DFT results

FeNi(112̄0) in P6̄m2, 6.3 Å slab by PBE => workfunction 4.3 eV
MgZn₂O₃(010) in Imm2, 19.4 Å slab by r²SCAN => γ_surf 1.2 J m-2
ordered Sr₀.₅Ca₀.₅O in R3̄m, P dopant on an O site, 1/14 substitution by PBE (remark: doubtful: it includes the strain energy of another functional's geometry) => energy of substitution 6.3 eV
α-PbO, 2D slab, thickness of 3 layers by PBE0@PBE => ionisation energy 5.2 eV
InGaPAs(010) in Cm, 8.2 Å slab by r²SCAN => γ_surf 0.6 J m-2
WO₂ in R3m, 2D slab, 1L nanosheet by PBE+D3(BJ) => mean nearest-neighbour distance 2.054 Å, geometric thickness (center to center of the outermost atoms) 2.485 Å, unit cell dimension a 2.832 Å
MgZnO2 in R3m, (11-20) surface, 9.8 Å film by LDA => ionisation energy 6.0 eV
Sc₄Au₄Sn₃Ge in P4̄3m by r²SCAN => Θ_D (elastic) 282.6 K
ordered NiGe₀.₅Si₀.₅ in Pmn2₁ by PBEsol => D(E) averaged from about 0.2 eV below to about 0.2 eV above E_F 0.310 states/eV per atom
Ag₃NbTe₃S in R3m by PBEsol => CBM effective mass 1.03 mₑ
W₂MoSiGe₅ in C2 by PBE => avg. distance from Si to its 10 NNs 2.715 Å, avg. distance from Ge to its 10 NNs 2.733 Å
In₃Al₃P₂Sb₄ in P3m1 by PBE+D3(BJ) => calculated energy gap between occupied and unoccupied states 0.000 eV
hcp Al by revPBE => mean atomic volume 17 Å3/atom; vs experiment: Al (Fm-3m): volume = 16.60 Å³/atom (diffraction)
epsilon-TiO(101̄0), 11.4 Å slab by PBE (remark: doubtful: it includes the strain energy of another functional's geometry) => γ_surf 2.0 J m-2
GeSb₂SeTe₃ in R3m by WC => calculated bandgap energy 0.3 eV
4H-Ge(0001) in P6₃/mmc, 6.6-Å-thick slab passivated with hydrogen by PBE => ionisation energy 4.6 eV